hybrid DFT (HSE06) run on orthorhombic CaZrO3 (Pnma) finished: theoretical electronic band gap = 5.6 eV
DFT (r2SCAN) run on tetragonal Ir3ThP (I4mm) finished: theoretical electronic band gap = 0.0 eV
hybrid DFT (HSE06) run on α-copper(I) tetrachloroaluminate finished: theoretical electronic band gap = 4.5 eV; vs observed: optical gap 4.3 eV (powder, diffuse reflectance edge)
hybrid DFT (HSE06) run on orthorhombic Pb2CaO3 (Immm) finished: theoretical electronic band gap = 1.2 eV